First-principles data

formula	space group	system	functional	remark	result	experiment
ordered Cd0.25Mg0.5Zn0.25Te	Cm, monoclinic	indium on the magnesium site (In_Mg) (site 2 of 2), 12.5% In-doped	r2SCAN meta-GGA	-	a-axis lattice constant 16.83 Å; unit-cell parameter b 4.522 Å; c-axis lattice parameter 7.924 Å; mean dopant–neighbour distance over the 4 closest atoms 2.947 Å; volumetric strain based on volume per atom 1.258 %	-
RuO2	P42/mnm	(001) surface, 6.2 Å film	MACE-MPA-0 (machine-learned potential)	-	surface energy σ 1.60 J m-2	-
FeTa2O6	P42/mnm	(100) surface, 7.2 Å film	HSE06 hybrid DFT	-	theoretical Eg 2.07 eV	-
Si2Zr (001)	Fddd, orthorhombic	4.5 Å thick film	DFT (PBEsol)	-	theoretical Eg 0.00 eV	bulk Si2Zr (phase not stated): band gap 0 eV (metallic, no gap)
AsBGaSb (11-20)	R3m, rhombohedral	3.8 Å thick film	PBE+D3(BJ)	-	electron affinity 4.03 eV	-
ordered Hg0.8Zn0.2Se	Cm, monoclinic	neutral selenium monovacancy (V_Se) (site 3 of 5), simulation box of 30 atoms	DFT (PBEsol)	-	mean outward NN displacement Δr around the defect -0.198 Å; displacement d_max of the most displaced host atom 1.927 Å	-
PbO	-	sheet	WC	-	theoretical Eg 2.75 eV	-
CdS3Sn	R3m, rhombohedral	two-dimensional crystal, number of layers: 3	DFT-LDA	doubtful	E_vac − EF 6.78 eV	-
CN2NbTi2 (001)	Immm, orthorhombic	4.6 Å thick film	SevenNet-l3i5 (machine-learned potential)	-	surface energy σ 2.16 J m-2	-
NaLiTaNbO6	R3	Cd substituting for Li, 1 in 4	DFT (PBE)	doubtful	total spin moment ms of the cell 0.000 μB; largest atomic spin magnetic moment 0.000 μB	-
CoNi4Si10	Immm, orthorhombic	neutral cobalt antisite on the nickel site (Co_Ni) (site 2 of 2), supercell size: 30 atoms, reference: pure elements	DFT (PBEsol)	-	E_f -0.74 eV	-
rutile VO2	P42/mnm	(100) surface, 9.2 Å film	DFT (PBE)	-	density of states within about 0.2 eV of the Fermi energy 0.390 states/eV per atom; spin polarization near the Fermi level 99.83 %; largest atomic spin magnetic moment 1.013 μB	-
AgAs2Co (11-20)	P-3m1, trigonal	3.8 Å thick film	DFT-LDA	-	E_vac − EF 4.78 eV	-
beta-Cl3Ti	-	manganese on the titanium site (Mn_Ti), 1 out of 6	rev-vdW-DF2	-	energy of substitution 2.14 eV	-
ordered ZrSnS2.5Se1.5	-	two-dimensional crystal	DFT (PBEsol)	doubtful	E_vac − EF 6.03 eV	-
Cd2Al5	I4/mmm	-	PW91	doubtful: it includes the strain energy of another functional's geometry	E_f 0.08 eV/atom	-
1T-Se2Sn	P-3m1, trigonal	-	HSEsol	-	theoretical direct gap Eg,dir 1.491 eV	smallest direct gap 1.62 eV (optical measurement)
Ba3GaN3	-	(0001) film, about 8 Å thick (on the ordered crystal's own axes), with Al for the outermost Ga	DFT (PBE)	-	theoretical direct gap Eg,dir 0.778 eV	-
ClOY (101)	P4/nmm, tetragonal	9.9 Å thick film	HSE06@PBE	-	theoretical direct gap Eg,dir 5.895 eV	-
NbS4W	P-6m2, hexagonal	neutral niobium antisite on the tungsten site (Nb_W), supercell size: 24 atoms, reference: pure elements	vdW-DF-C09	doubtful: it includes the strain energy of another functional's geometry	E_f -0.84 eV	-
ordered In0.5Ga0.25Al0.25Sb0.125As0.875	Amm2, orthorhombic	-	DFT (PBEsol)	-	mass density 5.167 g/cc; ⟨dNN⟩ 2.524 Å; a-axis lattice constant 8.379 Å; unit-cell parameter b 8.390 Å; c-axis lattice parameter 11.87 Å; mean interatomic distance between antimony and its 4 nearest neighbouring atoms 2.684 Å	-
Al2CuRu (110)	P4/mmm, tetragonal	10.7 Å thick film	DFT (PBE)	doubtful	DOS at the Fermi level 0.358 states/eV per atom	-
NiAg2Al3	P4/mmm	neutral Ag-on-Ni antisite, 24-atom cell	DFT (PBE)	-	mean outward NN displacement Δr around the defect 0.114 Å; displacement d_max of the most displaced host atom 0.114 Å	-
CdIn3	P63/mmc	(0001) surface, 13.5 Å film	DFT (PBE)	-	⟨dNN⟩ 3.299 Å; slab thickness between the outermost nuclei 10.79 Å; shortest interatomic contact 3.283 Å	-